Calculated properties

Within PET-OMat-S (machine-learned potential), TlIrS₂ (P6₃/mmc) is found to have a shear modulus (VRH average) of 21.80 GPa, a Young's modulus E in the Hill approximation of 57.94 GPa, an elastic stiffness coefficient c11 of 127.0 GPa, an elastic stiffness coefficient c12 of 48.68 GPa, an elastic stiffness coefficient c13 of 43.12 GPa and an elastic stiffness coefficient c33 of 50.02 GPa.

Within r²SCAN, NiCuZn₂Se₄ (I-42m) is found to have a density of states within about 0.2 eV of the Fermi energy of 0.663 states/eV per atom.

δ-WN (P-6m2) was studied in rSCAN, where its average volume per atom equals 10.1 Å3/atom. Experiment gives it a volume of 10.23 Å³/atom (diffraction).

Ca₂IrGaO₆ (C2/m) was studied in GAM, where its density of states within about 0.2 eV of the Fermi energy equals 0.407 states/eV per atom, its spin polarization ratio near the Fermi energy equals -89.60 % and its largest local magnetic moment (spin contribution) equals 1.045 μ_B.